With r²SCAN+U, we obtain for Rb2MnTeO6 [P-3m1] a magnetic moment of 0.00 μB per atom.
With rev-vdW-DF2, we obtain for CaSnF6 [P42/m] a density of 4.20 g/cm³ and an energy above competing phases of 13 meV/atom.
Calculations on a (100)-oriented surface of Li$_3$La$_3$W$_2$O$_{12}$ [Ia$\bar{3}$d] with DFT-r2SCAN yield a surface energy of 1.23 J/m².
Calculations on Mn$_2$Co$_2$PtSb$_2$ [P$\bar{4}$m2] with DFT-r2SCAN yield a volume of 16.3 Å³ per atom.
Calculations on a (110)-oriented surface of LiVIr$_2$ [Fm$\bar{3}$m] with r²SCAN+rVV10 yield a surface energy of 3.07 J/m².
Calculations on Na$_2$GaAlTe$_4$ [I$\bar{4}$2m] with r²SCAN+rVV10 yield a magnetic moment of 0.00 μB per atom.
With DFT-r2SCAN, we obtain for Ca$_4$AgTe$_5$ [P3m1] a volume of 32.4 Å³ per atom.
With r²SCAN+rVV10, we obtain for Rh$_3$PdIn$_4$ [Im$\bar{3}$m] (remark: the magnetic order is undecided) a magnetic moment of 0.00 μB per atom.
With r²SCAN+rVV10, we obtain for MoTeF12 [P21/m] a calculated band gap of 4.61 eV.
Calculations on MgHg$_3$S$_4$ [P$\bar{4}$3m] with DD-r²SCANH with spin-orbit coupling yield a calculated band gap of 1.53 eV.
Calculations on Ga2Se3 [P3m1] with r²SCAN+rVV10 yield a volume of 23.4 Å³ per atom. As measured, Ga2Se3 (Cc) has a volume of 24.56 Å³/atom (diffraction).
Calculations on B$_9$C$_2$N$_9$ [Cm] with r²SCAN+rVV10 yield a bulk modulus of 146 GPa.